Simulation summary

VNbO4 in Cmmm (+1.5% biaxial strain in the (001) plane) was studied in PBEsol, where its average volume per atom equals 10.9 Å³ per atom.
As measured, B2Mo5Si (I4/mcm) has a volume of 12.46 Å³/atom (diffraction). B$_{2}$Mo$_{5}$Si in #140 was studied in PET-OMat-S (machine-learned potential), where its average volume per atom equals 12.7 Å³ per atom.
Ga$_{4}$NP$_{3}$ in #160 was studied in r2SCAN, where its average volume per atom equals 18.0 Å³ per atom.
Within CHGNet 0.3.0+D3(BJ) (machine-learned potential), MgO$_{6}$Zn$_{5}$ in #156 (-2% isotropic strain within the (0001) plane) is found to have an average volume per atom of 11.9 Å³ per atom.
Within PBE, TiSiC2 in Cm (at 1.5 GPa) is found to have an average volume per atom of 11.7 Å³ per atom.
Within MACE-MPA-0 (machine-learned potential), Ba2HfTiSe6 in P-3m1 is found to have an average volume per atom of 28.2 Å³ per atom.
Within PBE, Al$_{2}$FeLa$_{3}$O$_{9}$ in #123 is found to have an average volume per atom of 11.2 Å³ per atom.
Within PET-OMat-S (machine-learned potential), SnSi3O8 in P3 (at 1.5 GPa) is found to have an average volume per atom of 17.2 Å³ per atom.
Within AM05, LuO$_{3}$Y in #156 ([0001] axis strained uniaxially by +0.8%) is found to have an average volume per atom of 12.8 Å³ per atom.
Within PBEsol, N$_{3}$Sc$_{2}$Y in #139 (+1.6% isotropic strain within the (001) plane) is found to have an average volume per atom of 12.6 Å³ per atom.
Within r2SCAN, Ge$_{3}$Si$_{3}$V$_{10}$ in #189 is found to have an average volume per atom of 13.5 Å³ per atom.
AuO$_{2}$P in #166 was studied in PBEsol, where its average volume per atom equals 12.8 Å³ per atom.
Ga3AsSb2 in Imm2 (+1.6% biaxial strain in the (001) plane) was studied in PBE+D3(BJ), where its average volume per atom equals 27.6 Å³ per atom.
Experimentally, TaN (P6/mmm) has a volume of 11.28 Å³/atom (diffraction). Within CHGNet 0.3.0 (machine-learned potential), delta-TaN in Fm-3m is found to have an average volume per atom of 10.8 Å³ per atom.
Within SevenNet-l3i5 (machine-learned potential), CoNi2Si6 in P-3m1 is found to have an average volume per atom of 13.1 Å³ per atom.
SrWO3 in Pm-3m was studied in r2SCAN, where its average volume per atom equals 12.7 Å³ per atom.
AgAu$_{2}$N in #123 was studied in PET-OMat-S (machine-learned potential), where its average volume per atom equals 20.3 Å³ per atom.
Within MEAM (force field), Co$_{4}$Fe$_{2}$MnNi$_{5}$ in #25 (-0.8% isotropic strain within the (001) plane) is found to have an average volume per atom of 11.2 Å³ per atom.
Se$_{4}$SnTi in #74 was studied in PBE, where its average volume per atom equals 25.9 Å³ per atom.
C$_{2}$K$_{2}$Pt in #164 ([11$\bar{2}$0] axis strained uniaxially by +1%) was studied in r2SCAN, where its average volume per atom equals 23.8 Å³ per atom.
As measured, unstrained ZnS (16-layer polytype, P63mc) has a volume of 19.78 Å³/atom (diffraction). Within PET-MAD-S 1.6 (machine-learned potential), 18R-zinc(II) sulfide (+0.5% isotropic strain within the (0001) plane) is found to have an average volume per atom of 19.7 Å³ per atom.
Within PBE, Cd2PbP2 in P-4m2 is found to have an average volume per atom of 23.8 Å³ per atom.
In the lab, Si (Fd-3m) shows a volume of 20.02 Å³/atom (diffraction). diamond cubic Si in Fd-3m was studied in PET-MAD-S 1.6 (machine-learned potential), where its average volume per atom equals 20.2 Å³ per atom.
CaMg2N2 in P-3m1 was studied in PBE, where its average volume per atom equals 13.4 Å³ per atom.
Cd$_{2}$STe in #156 (+3% isotropic strain within the (0001) plane) was studied in MACE-MPA-0 (machine-learned potential), where its average volume per atom equals 32.6 Å³ per atom.
Al$_{5}$As$_{2}$P$_{2}$Sb in #119 was studied in PBE, where its average volume per atom equals 23.7 Å³ per atom.
Within SevenNet-l3i5 (machine-learned potential), Bi$_{2}$O$_{6}$PbZr in #121 is found to have an average volume per atom of 16.3 Å³ per atom.
Within PW91, LaNiO$_{4}$Sr in #63 is found to have an average volume per atom of 13.2 Å³ per atom.
Within PET-OMat-S (machine-learned potential), Na2Re2AsP in P4mm (+3% biaxial strain in the (001) plane) is found to have an average volume per atom of 19.6 Å³ per atom.
Within PET-OMAD-S (machine-learned potential), Ge$_{5}$Si in #164 (-2% isotropic strain within the (0001) plane) is found to have an average volume per atom of 21.5 Å³ per atom.
Within Stillinger-Weber (force field), CdZn4S4Te in R3m is found to have an average volume per atom of 22.6 Å³ per atom.
Co$_{2}$FePd in #12 was studied in r2SCAN, where its average volume per atom equals 12.6 Å³ per atom.